Simulation summary

orthorhombic Ca2Ge2Ni3 (#51) | PBE | lattice constant a: 9.024 Å | lattice constant b: 4.006 Å | lattice constant c: 7.017 Å [measured: a = 9.097, b = 4.014, c = 7.019 Å (X-ray diffraction, on the paper's own axes)]
sinoite (N2OSi2), -2% (001) biaxial strain | PBEsol | lattice constant a: 8.752 Å | lattice constant b: 5.411 Å | lattice constant c: 4.886 Å | density: 2.876 g/cm³ | mean distance to the nearest neighbour: 1.664 Å | shortest distance from O to its first shell of neighbours: 1.626 Å [measured: N2OSi2 (Cmc21): a = 8.891, b = 5.478, c = 4.83 Å (diffraction, on the paper's own axes); unstrained N2OSi2 (orthorhombic, Cmc21): density = 2.81 g/cm³ (theoretical density)]
orthorhombic GeO4Si (#69), at 3 GPa | PBE | lattice constant a: 5.447 Å | lattice constant b: 12.85 Å | lattice constant c: 13.45 Å | density: 2.325 g/cm³ | mean distance to the nearest neighbour: 1.655 Å | shortest distance from O to its first shell of neighbours: 1.622 Å
tetragonal Hf3O8Zr (#111), -0.5% uniaxial strain parallel to [001] | PBE | lattice constant a: 5.090 Å | lattice constant c: 5.216 Å | density: 9.275 g/cm³ | mean distance to the nearest neighbour: 2.065 Å | shortest distance from O to its first shell of neighbours: 2.058 Å | longest distance from O to its first shell of neighbours: 2.087 Å
monoclinic CdMg2O6Zn3 (#8) | r2SCAN | lattice constant a: 11.97 Å | lattice constant b: 3.306 Å | lattice constant c: 7.836 Å | density: 5.010 g/cm³ | mean distance to the nearest neighbour: 1.984 Å | β of the conventional cell: 104.4 °
orthorhombic O8PbSi2Sn (#47) | PBE | lattice constant a: 3.011 Å | lattice constant b: 6.537 Å | lattice constant c: 6.682 Å | density: 6.441 g/cm³ | mean distance to the nearest neighbour: 1.903 Å
orthorhombic MoN2W (#26), -1.5% (100) biaxial strain | r2SCAN | lattice constant a: 2.882 Å | lattice constant b: 4.939 Å | lattice constant c: 5.573 Å | density: 12.88 g/cm³ | mean distance to the nearest neighbour: 2.143 Å | shortest distance from Mo to its first shell of neighbours: 2.168 Å
trigonal AuCrTe2 (#164), +2% (11-20) biaxial strain | PBE | lattice constant a: 4.361 Å | lattice constant c: 6.019 Å | density: 8.643 g/cm³ | mean distance to the nearest neighbour: 2.848 Å | shortest distance from Te to its first shell of neighbours: 2.803 Å | longest distance from Te to its first shell of neighbours: 3.041 Å
monoclinic AlGa2P3 (#9), +1.5% uniaxial strain parallel to [001] | PBEsol | lattice constant a: 6.681 Å | lattice constant b: 11.51 Å | lattice constant c: 6.773 Å | density: 3.523 g/cm³ | mean distance to the nearest neighbour: 2.360 Å | shortest distance from P to its first shell of neighbours: 2.358 Å
hexagonal MoN6W5 (#187), at 20 GPa | PBE | lattice constant a: 2.819 Å | lattice constant c: 17.19 Å | density: 15.43 g/cm³ | mean distance to the nearest neighbour: 2.159 Å | shortest distance from W to its first shell of neighbours: 2.135 Å | longest distance from W to its first shell of neighbours: 2.176 Å
L10 PtZn (P4/mmm), at 12 GPa | PBE | lattice constant a: 2.827 Å | lattice constant c: 3.448 Å | density: 15.69 g/cm³ | mean distance to the nearest neighbour: 2.640 Å | shortest distance from Zn to its first shell of neighbours: 2.640 Å | longest distance from Zn to its first shell of neighbours: 2.827 Å [measured: PtZn (P4/mmm) at ambient pressure: a = 2.864, c = 3.51 Å (diffraction)]
Pd2SeTe (P-6m2), +2% biaxial strain in the (0001) plane | PBE | lattice constant a: 4.143 Å | lattice constant c: 5.614 Å | density: 8.347 g/cm³ | mean distance to the nearest neighbour: 2.769 Å | shortest distance from Pd to its first shell of neighbours: 2.765 Å | longest distance from Pd to its first shell of neighbours: 2.840 Å
Mo2Se3Te (P3m1), -0.75% biaxial strain in the (0001) plane | PBE+D3(BJ) | lattice constant a: 3.306 Å | lattice constant c: 13.01 Å | density: 7.503 g/cm³ | mean distance to the nearest neighbour: 2.556 Å | shortest distance from Mo to its first shell of neighbours: 2.521 Å | longest distance from Mo to its first shell of neighbours: 2.700 Å
rhombohedral CdMgS2 (#160), -2% (0001) biaxial strain | PBEsol | lattice constant a: 3.984 Å | lattice constant c: 20.18 Å | density: 3.607 g/cm³ | mean distance to the nearest neighbour: 2.452 Å | shortest distance from Mg to its first shell of neighbours: 2.436 Å | longest distance from Mg to its first shell of neighbours: 2.437 Å
tetragonal HfO6Pb2Zr (#123), at 16 GPa | LDA | lattice constant a: 3.997 Å | lattice constant c: 7.997 Å | density: 10.14 g/cm³ | mean distance to the nearest neighbour: 2.160 Å | shortest distance from Zr to its first shell of neighbours: 1.999 Å | change in volume: -7.015 %
tetragonal Bi2CoTi4 (#140) | PBE | lattice constant a: 10.60 Å | lattice constant c: 4.868 Å [measured: a = 10.506 Å (X-ray diffraction)]
trigonal Al2C2Nb3Zr (#156), at 1.5 GPa | r2SCAN | lattice constant a: 3.138 Å | lattice constant c: 14.08 Å | density: 6.193 g/cm³ | mean distance to the nearest neighbour: 2.365 Å | shortest distance from Al to its first shell of neighbours: 2.857 Å | longest distance from Al to its first shell of neighbours: 3.138 Å
KZn4PO3 (P-6m2) | PBE | lattice constant a: 6.475 Å | lattice constant c: 4.033 Å | density: 4.304 g/cm³ | mean distance to the nearest neighbour: 2.106 Å
tetragonal Ba2O10RbV3 (#123) | PBE+U | lattice constant a: 3.787 Å | lattice constant c: 15.84 Å
trigonal AlAsIn2P2 (#156), at 2 GPa | PBEsol | lattice constant a: 4.065 Å | lattice constant c: 10.00 Å | density: 4.564 g/cm³ | mean distance to the nearest neighbour: 2.467 Å | mean distance from the P site to its 4 nearest neighbours: 2.484 Å
NbW2MoSe8 (P-6m2) | PBE+D3(BJ) | lattice constant a: 3.314 Å | lattice constant c: 25.38 Å | density: 8.174 g/cm³ | mean distance to the nearest neighbour: 2.548 Å | shortest distance from Se to its first shell of neighbours: 2.535 Å | longest distance from Se to its first shell of neighbours: 2.574 Å
monoclinic GeNiPtSi (#6), at 7.5 GPa | PBEsol | lattice constant a: 5.384 Å | lattice constant b: 3.447 Å | lattice constant c: 5.783 Å | density: 10.97 g/cm³ | mean distance to the nearest neighbour: 2.329 Å | shortest distance from Pt to its first shell of neighbours: 2.358 Å
rhombohedral O3ScY (#167) | r2SCAN | lattice constant a: 5.647 Å | lattice constant c: 13.61 Å | density: 4.822 g/cm³ | mean distance to the nearest neighbour: 2.106 Å | shortest distance from Sc to another atom: 2.086 Å [measured: O3ScY (perovskite, Pnma): density = 4.931 g/cm³ (from unit-cell volume)]
α-AgF2 (#61) | rVV10 | lattice constant a: 5.283 Å | lattice constant b: 5.690 Å | lattice constant c: 5.682 Å | density: 5.672 g/cm³ | mean distance to the nearest neighbour: 2.128 Å [measured: a = 5.101, b = 5.568, c = 5.831 Å (diffraction, on the paper's own axes), density = 5.942 g/cm³ (293 K)]
monoclinic IrNiRu2 (#10), at 10 GPa | PBEsol | lattice constant a: 4.472 Å | lattice constant b: 2.629 Å | lattice constant c: 4.519 Å | density: 14.98 g/cm³ | mean distance to the nearest neighbour: 2.594 Å | shortest distance from Ni to its first shell of neighbours: 2.594 Å
orthorhombic HfPdSi (#62), at 10 GPa | PBE | lattice constant a: 6.475 Å | lattice constant b: 3.824 Å | lattice constant c: 7.491 Å | density: 11.21 g/cm³ | mean distance to the nearest neighbour: 2.533 Å | shortest distance from Pd to its first shell of neighbours: 2.453 Å [measured: HfPdSi (Pnma): a = 6.57, b = 3.874, c = 7.565 Å (diffraction, on the paper's own axes)]
MgCdCu4Si2Se8 (Pm), -1% biaxial strain in the (001) plane | PBEsol | lattice constant a: 6.438 Å | lattice constant b: 7.877 Å | lattice constant c: 6.816 Å | density: 5.183 g/cm³ | mean distance to the nearest neighbour: 2.354 Å | shortest distance from Cd to its first shell of neighbours: 2.612 Å
trigonal C4Si3Zr (#156) | PBEsol | lattice constant a: 3.190 Å | lattice constant c: 10.64 Å | density: 3.958 g/cm³ | mean distance to the nearest neighbour: 1.924 Å
wurtzite AsIn (#186) | LDA | lattice constant a: 4.258 Å | lattice constant c: 7.001 Å | density: 5.732 g/cm³ | mean distance to the nearest neighbour: 2.611 Å | shortest distance from As to its first shell of neighbours: 2.611 Å | longest distance from As to its first shell of neighbours: 2.619 Å [measured: a = 4.274 Å (wurtzite); AsIn (phase not stated): density = 5.67 g/cm³ (single crystal, 4 K)]
Pt2NiCuAl5 (P3m1), +0.75% uniaxial strain along [0001] | PBEsol | lattice constant a: 4.034 Å | lattice constant c: 10.33 Å | density: 7.384 g/cm³ | mean distance to the nearest neighbour: 2.464 Å | shortest distance from Ni to its first shell of neighbours: 2.391 Å | longest distance from Ni to its first shell of neighbours: 2.961 Å
hexagonal Mg7Ti (#187), +0.75% (0001) biaxial strain | PBE | lattice constant a: 6.404 Å | lattice constant c: 4.998 Å | density: 2.040 g/cm³ | mean distance to the nearest neighbour: 3.096 Å | shortest distance from Ti to its first shell of neighbours: 3.072 Å | longest distance from Ti to its first shell of neighbours: 3.202 Å
rhombohedral In2N5Sc3 (#166), -2.4% uniaxial strain parallel to [0001] | PBEsol | lattice constant a: 3.251 Å | lattice constant c: 37.98 Å | density: 6.229 g/cm³ | mean distance to the nearest neighbour: 2.246 Å | shortest distance from In to its first shell of neighbours: 2.303 Å | longest distance from In to its first shell of neighbours: 2.304 Å